Q: What does LDA give for Cs2SnGeCl6 [P4/mmm]?
A: The lowest optical phonon at the zone centre (negative if imaginary) is -113.0 cm⁻¹.

Task: estimate the PET-OMat-S (machine-learned potential) result for PtAs2 [Pnnm].
Answer: lowest optical phonon at the zone centre (negative if imaginary) 88.70 cm⁻¹

Q: What does SevenNet-l3i5 (machine-learned potential) give for ThPd2Si2 [I4/mmm] (+1.6% (001) biaxial strain)?
A: The lowest optical phonon at the zone centre (negative if imaginary) is 72.37 cm⁻¹.

Q: What does MACE-MPA-0 (machine-learned potential) give for Rh3Si2 [P-3m1] (+1% (0001) biaxial strain)?
A: The lowest optical phonon at the zone centre (negative if imaginary) is 167.7 cm⁻¹.

Q: What does PET-MAD-S 1.6 (machine-learned potential) give for ZnO?
A: The lowest optical phonon at the zone centre (negative if imaginary) is 92.08 cm⁻¹.

Task: estimate the EAM (force field) result for Cu2PtNi [Cmmm].
Answer: lowest optical phonon at the zone centre (negative if imaginary) 96.20 cm⁻¹

Q: What does Stillinger-Weber (force field) give for Zn5HgSe5Te [P3m1]?
A: The lowest optical phonon at the zone centre (negative if imaginary) is 30.29 cm⁻¹.

Task: estimate the PBEsol result for ordered AlP0.5As0.5 [R3m] (ε_biax = +3% in the (0001) plane, all other strains zero).
Answer: lowest optical phonon at the zone centre (negative if imaginary) 90.52 cm⁻¹ and mean electronic relative permittivity 9.181

Task: estimate the PET-OMat-S+D3(BJ) (machine-learned potential) result for wurtzite ZnTe [P63mc] (-1% uniaxial strain along [0001]).
Answer: lowest optical phonon at the zone centre (negative if imaginary) 29.19 cm⁻¹

Q: What does CHGNet 0.3.0 (machine-learned potential) give for Be12Pt [I4/mmm] (under uniaxial strain of +1.5% in the [001] direction)?
A: The lowest optical phonon at the zone centre (negative if imaginary) is 30.95 cm⁻¹.

Task: estimate the PET-OMat-S (machine-learned potential) result for a sheet of WMoSe4 (+1.6% uniaxial strain along a shortest lattice vector).
Answer: lowest optical phonon at the zone centre (negative if imaginary) 99.47 cm⁻¹

Task: estimate the revPBE result for TiW [Cmmm] (+2% (001) biaxial strain).
Answer: lowest optical phonon at the zone centre (negative if imaginary) 147.0 cm⁻¹

Task: estimate the r2SCAN+rVV10 result for SnPtS4 [P-3m1].
Answer: lowest optical phonon at the zone centre (negative if imaginary) 27.83 cm⁻¹

Q: What does PET-OMat-S+D3(BJ) (machine-learned potential) give for BiSbSTe2 [R3m]?
A: The lowest optical phonon at the zone centre (negative if imaginary) is 41.72 cm⁻¹.

Q: What does PET-OMat-S (machine-learned potential) give for Au4PbSiP2As2 [Amm2]?
A: The lowest optical phonon at the zone centre (negative if imaginary) is -55.10 cm⁻¹.

In the lab, GeO2 (P42/mnm) at ambient pressure shows an electronic permittivity of 4.4 (along c). In the lab, GeO2 (hexagonal, P3121) at ambient pressure shows a size of the birefringence of 0.04. In the lab, GeO2 (tetragonal, rutile, P42/mnm) at ambient pressure shows a refractive index of 2.05.
Task: estimate the LDA result for rutile GeO2 [P42/mnm] (P = 4 GPa).
Answer: lowest optical phonon at the zone centre (negative if imaginary) 144.9 cm⁻¹, mean electronic relative permittivity 4.201, long-wavelength refractive index (mean over directions) 2.050 and birefringence (extraordinary less ordinary index) 0.075

Q: What does LDA give for CsN2 [I4/mmm]?
A: The lowest optical phonon at the zone centre (negative if imaginary) is 177.5 cm⁻¹.

Task: estimate the MACE-MPA-0+D3(BJ) (machine-learned potential) result for Na2NbAsO6 [R32].
Answer: lowest optical phonon at the zone centre (negative if imaginary) -271.1 cm⁻¹

Q: What does PBE give for Bi3GaO6 [R3]?
A: The lowest optical phonon at the zone centre (negative if imaginary) is 78.00 cm⁻¹.

Q: What does PET-MAD-S 1.6 (machine-learned potential) give for CsRbSnFI5 [Imm2]?
A: The lowest optical phonon at the zone centre (negative if imaginary) is -29.98 cm⁻¹.

Task: estimate the MACE-MPA-0 (machine-learned potential) result for InGaO3 [R3c] (under uniaxial strain of +1.5% in the [0001] direction).
Answer: lowest optical phonon at the zone centre (negative if imaginary) 125.5 cm⁻¹

Task: estimate the PBE result for elpasolite Cs2NaInF6.
Answer: lowest optical phonon at the zone centre (negative if imaginary) 67.94 cm⁻¹

Task: estimate the PBEsol result for rutile SnO2 (+2% (001) biaxial strain).
Answer: lowest optical phonon at the zone centre (negative if imaginary) 77.77 cm⁻¹

Task: estimate the PBE result for wurtzite MgTe [P63mc] (+1% biaxial strain in the (0001) plane).
Answer: lowest optical phonon at the zone centre (negative if imaginary) 40.42 cm⁻¹, mean electronic relative permittivity 5.541, long-wavelength refractive index (mean over directions) 2.354 and birefringence (extraordinary less ordinary index) 0.023